Computed values

Compound; Symmetry; System; experimental value; Method; Result
Ag2TeO4; Cmmm, orthorhombic; -; -; DFT (r2SCAN); "density 6.04 g/cm³; energy above competing phases 87 meV/atom; cohesive energy 3.36 eV/atom"
Li2Mn2OS2; Cmce; -; -; DFT (r2SCAN); "largest altermagnetic splitting 0.77 eV; mean altermagnetic splitting 0.237 eV; lead of the best altermagnetic order over the best other 0.3 meV per magnetic atom"
Tl2PbSb2O5; Cm; no spin; -; vdW-DF-cx; density 7.79 g/cm³
CsOsF6; F-43m, cubic; -; -; DFT (r2SCAN); volume 23.9 Å³ per atom
Na2LaBiS4; I-4m2, tetragonal; -; -; r²SCAN+rVV10; net magnetic moment 0.00 μB per atom
Ag7ZrF15; Cm, monoclinic; -; -; DFT (r2SCAN); volume 14.2 Å³ per atom
NaBaVS4; Ama2, orthorhombic; -; -; DFT (PBE); "density 2.93 g/cm³; energy above competing phases 18 meV/atom; cohesive energy 4.26 eV/atom"
MgZrNi2Sb2; I-42d, tetragonal; -; -; hybrid DFT (HSE06); calculated band gap 0.41 eV
Er2Au2In; P4/mbm, tetragonal; -; -; DFT (r2SCAN); density of Er d states at the Fermi level 0.81 per eV per Er atom
BaNiBi3; P6_3/mmc, hexagonal; -; -; DFT (r2SCAN); "density 9.03 g/cm³; energy above competing phases 110 meV/atom; cohesive energy 3.08 eV/atom; states at Fermi level 0.53 per eV per atom"
EuGdLuO4; Pmc2_1, orthorhombic; -; -; DFT (r2SCAN); "largest atomic moment 6.86 μB; magnetisation 0.00 T; lead of parallel spins over the best other order -1 meV per magnetic atom"
NaB3O5; C2, monoclinic; -; NaB3O5 (P21/c): volume 11.12 Å³/atom (diffraction); hybrid DFT (HSE06); volume 11.3 Å³ per atom
PtSnBr4Cl2; P1, triclinic; -; -; hybrid DFT (HSE06); calculated band gap 1.88 eV
WMoH2Br4; C2/m, monoclinic; -; -; r²SCAN+U; formation energy -0.38 eV per atom
Fe(OH)2; P-3m1, trigonal; compare: mixture; -; LDA against the same mixture; energy in LDA above the mixture of its competing phases 216 meV per atom
Pd2AgCd3; P4/mmm, tetragonal; -; -; DFT (r2SCAN); net magnetic moment 0.00 μB per atom